According to r²SCAN, Al2Ge2O7 (space group No. 15) has a theoretical band gap Eg of 4.4 eV.

At the TASK level, B4Si4Ge4AsP3 (space group No. 81) shows a theoretical band gap Eg of 0.5 eV.

When bulk PtSi (phase not stated) is measured, the band gap is 0 eV (metallic, no gap). According to AM05, the (110) surface of PtSi (space group I4/mcm) (11.6 Å film) has a theoretical band gap Eg of 0.0 eV.

At the HISS level, a slab cut parallel to the (11-20) plane of In4NP3 (about 10 Å thick, with As for the outermost P) shows a theoretical band gap Eg of 1.6 eV.

At the HSE level, the (110) facet of Sc2CoGa (space group No. 225) (6.8 Å film) (remark: not the ground state) shows a theoretical band gap Eg of 0.0 eV.

According to HSE12s, a slab cut parallel to the (001) plane of YSc2Te4 (about 13 Å thick (on the ordered crystal's own axes), with Se for the outermost Te) has a theoretical band gap Eg of 0.0 eV.

At the HSE06+D3(BJ) level, Br2ICl (space group C2/m) shows a theoretical band gap Eg of 2.0 eV.

At the r²SCAN level, the (110) facet of SnGe3 (space group No. 122) (10.4 Å film, hydrogen-capped) shows a theoretical band gap Eg of 0.9 eV.

At the HSE level, the (100) surface of Hf2Nb3C2N3 (space group C2/m) (9.2 Å film) shows a theoretical band gap Eg of 0.0 eV.

According to HISS, the (010) facet of MgBe2Te3 (space group No. 9) (12.6 Å film) has a theoretical band gap Eg of 3.1 eV.

Measurements on bulk SiTe (amorphous) find an optical gap of 1.24 eV (mobility edge to mobility edge transition, pump-probe reflectivity). According to HSEsol, a 2D sheet of SiTe (space group No. 5) (2 layers) has a theoretical band gap Eg of 0.9 eV.

According to r²SCAN, the (100) surface of CaMgCu (space group P4/nmm) (16.9 Å film) has a theoretical band gap Eg of 0.0 eV.

At the HSE level, the (11-20) facet of HfZrPd4In2 (space group No. 187) (11.2 Å film) shows a theoretical band gap Eg of 0.0 eV.

At the r²SCAN+D3(BJ) level, Y2ScH3I6 (space group No. 8) shows a theoretical band gap Eg of 2.7 eV.

According to HISS+SOC, ScBi3Se6 (space group No. 11) has a theoretical band gap Eg of 0.6 eV.

At the PBEsol+DMFT level, Ge4RuP4 (space group No. 1) shows a theoretical band gap Eg of 1.2 eV.

In experiments on In3Al2P5 (alloy, P63mc), the band gap is 2.23 eV (nanostructure, 300 K, photoluminescence). According to HSE12+SOC, the (010) facet of In3Al2P5 (space group No. 12) (7.5 Å film) has a theoretical band gap Eg of 0.0 eV.

At the evGW0@r²SCAN level, Cd4S3Te (space group No. 8) shows a theoretical band gap Eg of 0.7 eV.

At the GGA-PBEsol level, a slab cut parallel to the (110) plane of Cu4Al (about 12 Å thick ({210} on the underlying cubic axes), with Pt for the outermost Cu) shows a theoretical band gap Eg of 0.0 eV.

At the HSEsol level, the (100) facet of SrPdAl3 (space group No. 107) (10.8 Å film) shows a theoretical band gap Eg of 0.0 eV.

In the lab, bulk MoB (β, Cmcm) shows a band gap of 0 eV (metallic, no gap). At the GGA-PBEsol level, the (100) facet of beta-MoB (7.8 Å film) shows a theoretical band gap Eg of 0.0 eV.

At the HSE level, Li6TaNbO8 (space group No. 2) shows a theoretical band gap Eg of 3.9 eV.

According to HSE06@PBE, antifluorite Li2S has a theoretical band gap Eg of 4.3 eV.

At the HISS level, the (11-20) facet of Rb2LiRhH6 (space group No. 164) (5.9 Å film) shows a theoretical band gap Eg of 4.2 eV.

According to HSE12, AuSbTe (space group No. 15) has a theoretical band gap Eg of 0.9 eV.

At the rev-vdW-DF2 level, a 2D sheet of Hf2S2TeSe shows a theoretical band gap Eg of 0.5 eV.

At the vdW-DF level, CoTi2S4 (space group C2/m) shows a theoretical band gap Eg of 0.0 eV.

At the HSE level, AgCd2AlTe4 (space group No. 121) shows a theoretical band gap Eg of 1.8 eV.

In experiments on bulk Te (P3121), the band gap is 0.32 eV (298 K). According to HSE, the (111) facet of Te (space group No. 221) (9.1 Å film) has a theoretical band gap Eg of 0.0 eV.

According to HISS, the (100) facet of YFeF6 (space group No. 12) (10.5 Å film) has a theoretical band gap Eg of 5.4 eV.

According to HSE, InAl2PSb2 (space group No. 8) has a theoretical band gap Eg of 0.3 eV.

According to HSE, YNi2Zn4 (space group I4/mmm) has a theoretical band gap Eg of 0.0 eV.